[GW (G0W0@PBE)] cubic diamond (carbon), -1.6% biaxial strain in the (001) plane: calculated band gap = 5.3 eV; vs measured: unstrained C (diamond, Fd-3m): band gap = 5.5 eV (298 K)
[PBEsol+D3(BJ)] ZnSiN2 (zinc silicon nitride) in No. 160, -1.5% biaxial strain in the (0001) plane: calculated band gap = 0.8 eV
[vdW-DF2] Cu3Au-type TiIr3: calculated band gap = 0.0 eV
[DFT (PBE)] Zr2TiC3 in No. 164: calculated band gap = 0.0 eV
[HSE06@PBE] Na3AgBr4 in No. 221: calculated band gap = 2.6 eV
[DFT-LDA] MgZnO2 in No. 166: calculated band gap = 2.9 eV; vs measured: Mg0.5Zn0.5O (alloy): band gap = 4.5 eV (film)
[DFT (PBEsol)] galena (PbS) in Fm-3m, at 1 GPa (remark: doubtful: the gap is so narrow that the bands may be crossed or inverted): calculated band gap = 0.1 eV; vs measured: PbS (Fm-3m) at ambient pressure: band gap = 0.4 eV (bulk)
[HSE06@PBE] rock-salt strontium telluride: calculated band gap = 2.4 eV; vs measured: smallest direct gap = 3.6 eV (optical spectroscopy)
[GW (G0W0@PBEsol)] KBr (potassium bromide) in No. 225, on the lattice of KI: calculated band gap = 6.7 eV; vs measured: unstrained KBr (Fm-3m): band gap = 7.4 eV
[DFT (PBE)] Y2C in R-3m, +1.5% uniaxial strain along [0001]: calculated band gap = 0.0 eV; vs measured: unstrained Y2C (R-3m): band gap = 0 eV (metallic, no gap)
[r2SCAN meta-GGA] ZrTa3C4 in Pmmm: calculated band gap = 0.0 eV
[PBE0@PBE] tetragonal SrC2 in I4/mmm, +2% uniaxial strain along [110]: calculated band gap = 3.7 eV
[RPBE] NbB (niobium monoboride) in No. 63, on the lattice of WB: calculated band gap = 0.0 eV; vs measured: unstrained NbB (Cmcm): band gap = 0 eV (a metal, no gap)
[r2SCAN meta-GGA] TiV2CN2 in No. 187: calculated band gap = 0.0 eV
[r2SCAN meta-GGA] VCl2 (vanadium(II) chloride) in No. 225: calculated band gap = 0.0 eV
[r2SCAN meta-GGA] IrCuIn2 in No. 123: calculated band gap = 0.0 eV
[PBE+D3(BJ)] rock-salt barium telluride, +1.5% uniaxial strain along [110]: calculated band gap = 1.5 eV
[GW (G0W0@PBE)] zinc-blende AlAs in F-43m, +1.5% uniaxial strain along [110]: calculated band gap = 2.0 eV; vs measured: unstrained AlAs (cubic, F-43m): band gap = 2.16 eV (indirect)
[HSE06@PBE] chalcopyrite silver aluminum telluride: calculated band gap = 2.0 eV; vs measured: band gap = 2.27 eV (300 K, room-temperature measurement quoted from Tell et al.)
[AM05] TaMo in No. 221, on the lattice of WMo: calculated band gap = 0.0 eV
[DFT (PBE)] SrAlGeH in No. 156, +2% biaxial strain in the (0001) plane: calculated band gap = 0.6 eV
[HSE06@PBE] Ga2AlSb3 in I-4m2: calculated band gap = 1.0 eV
[GW (G0W0@LDA)] marcasite-type OsP2 in Pnnm (remark: doubtful: the step to a band edge, which was taken from another method's bands, may not hold here): calculated band gap = 0.6 eV; vs measured: optical gap = 1.2 eV (ceramic, 298 K, approximate, sintered sample, diffuse reflectance)
[DFT (PBEsol)] wurtzite ZnS in P63mc, +2.4% uniaxial strain along [0001]: calculated band gap = 2.0 eV; vs measured: unstrained ZnS (2H, P63mc): band gap = 3.91 eV (2 K, gap at Gamma)